Computed values

At the hybrid DFT (HSE06) level, ordered Ga₀.₂₅Al₀.₇₅N (Cm, No. 8) shows a theoretical least direct gap of 4.90 eV, a density of 4.04 g/cm³ and an energy above competing phases of 5 meV/atom. Experimentally, Ga0.25Al0.75N (alloy, wurtzite, P63mc) has a band gap of 5.25 eV (film, 300 K, deep-UV photoluminescence).

According to hybrid DFT (HSE06), BaCuScS₃ (Cmcm, No. 63) has a theoretical least direct gap of 2.00 eV and a theoretical band gap with spin-orbit coupling of 1.76 eV. Experimentally, it has a band gap of 2.06 eV (powder, diffuse reflection spectroscopy).

At the hybrid DFT (HSE06) level, BaSrLa4O8 (Pmc21) shows a theoretical least direct gap of 4.74 eV, a theoretical band gap with spin-orbit coupling of 4.61 eV, a density of 6.21 g/cm³ and an energy above competing phases of 34 meV/atom.

According to r²SCAN+rVV10, spinel ZnGa₂O₄ (Fd3̄m, No. 227) (no spin) has a theoretical least direct gap of 3.42 eV.

According to hybrid DFT (HSE06), CaY₂Te₄ (P2/m, No. 10) has a theoretical least direct gap of 1.22 eV and a theoretical band gap with spin-orbit coupling of 0.91 eV.

At the hybrid DFT (HSE06) level, corundum-type Ga₂O₃ shows a theoretical least direct gap of 4.87 eV. When Ga2O3 (R-3c) is measured, the smallest direct gap is 5.32 eV (corundum).

At the hybrid DFT (HSE06) level, Bi₇Ta₃O₁₈ (C2/m, No. 12) shows a theoretical least direct gap of 3.68 eV and a theoretical band gap with spin-orbit coupling of 3.19 eV.

At the hybrid DFT (HSE06) level, Ag₂BeSnTe₄ (I4̄, No. 82) shows a theoretical least direct gap of 1.19 eV and a theoretical band gap with spin-orbit coupling of 0.88 eV.

At the r²SCAN+rVV10 level, ordered Mg₀.₅Hg₀.₅O (R3̄m, No. 166) shows a theoretical least direct gap of 2.80 eV.

At the HSE06+D3 level, CuInSnS₃ (Cmc2₁, No. 36) shows a theoretical least direct gap of 1.56 eV, a theoretical band gap with spin-orbit coupling of 1.43 eV, a density of 5.24 g/cm³ and an energy above competing phases of 83 meV/atom.

According to hybrid DFT (HSE06), ZnIn₂SiN₄ (I4̄2m, No. 121) has a theoretical least direct gap of 2.29 eV.

According to hybrid DFT (HSE06), CsCl-type MgO has a theoretical least direct gap of 5.29 eV. When MgO (magnesia, Fm-3m) is measured, the band gap is 7.8 eV.

According to hybrid DFT (HSE06), Sr(N₃)₂ (Fddd, No. 70) has a theoretical least direct gap of 5.00 eV, a density of 2.67 g/cm³ and an energy above competing phases of 103 meV/atom. Measurements on it find a density of 2.73 g/cm³.

According to hybrid DFT (HSE06), BaBi2O4 (C2/m) has a theoretical least direct gap of 4.05 eV, a density of 6.49 g/cm³ and an energy above competing phases of -35 meV/atom.

At the HSEsol level, KCuSe (P63/mmc) shows a theoretical least direct gap of 1.33 eV, a density of 4.26 g/cm³ and an energy above competing phases of -29 meV/atom.

According to hybrid DFT (HSE06), Li₂Pb₂S₃ (R3̄m, No. 166) has a theoretical least direct gap of 1.77 eV.

At the hybrid DFT (HSE06) level, ordered CuIn₀.₅Al₀.₅Te₂ (I4̄, No. 82) shows a theoretical least direct gap of 1.50 eV and a theoretical band gap with spin-orbit coupling of 1.26 eV.

At the hybrid DFT (HSE06) level, AgPN₂ (I4̄2d, No. 122) shows a theoretical least direct gap of 4.17 eV, a theoretical band gap with spin-orbit coupling of 3.31 eV, a density of 6.30 g/cm³ and an energy above competing phases of 144 meV/atom.

At the hybrid DFT (HSE06) level, NaSrHfNbO₆ (F4̄3m, No. 216) shows a theoretical least direct gap of 4.00 eV and a theoretical band gap with spin-orbit coupling of 3.95 eV.

At the r²SCANh level, Ga3O3(AsO4) (R3m) (no spin) shows a theoretical least direct gap of 4.57 eV and a density of 5.22 g/cm³.

At the hybrid DFT (HSE06) level, LiSCN (Pnma, No. 62) shows a theoretical least direct gap of 5.11 eV, a density of 1.75 g/cm³ and an energy above competing phases of 179 meV/atom.

According to hybrid DFT (HSE06), Mg5CdS6 (P31m) has a theoretical least direct gap of 4.11 eV.

According to HSE06+D3, LiCuIn₂Te₄ (I4̄, No. 82) has a theoretical least direct gap of 1.79 eV, a theoretical band gap with spin-orbit coupling of 1.51 eV, a density of 5.65 g/cm³ and an energy above competing phases of 5 meV/atom.

According to hybrid DFT (HSE06), tetragonal Cd₃P₂ has a theoretical least direct gap of 0.71 eV. When Cd3P2 (P42/nmc) is measured, the band gap is 0.55 eV (bulk).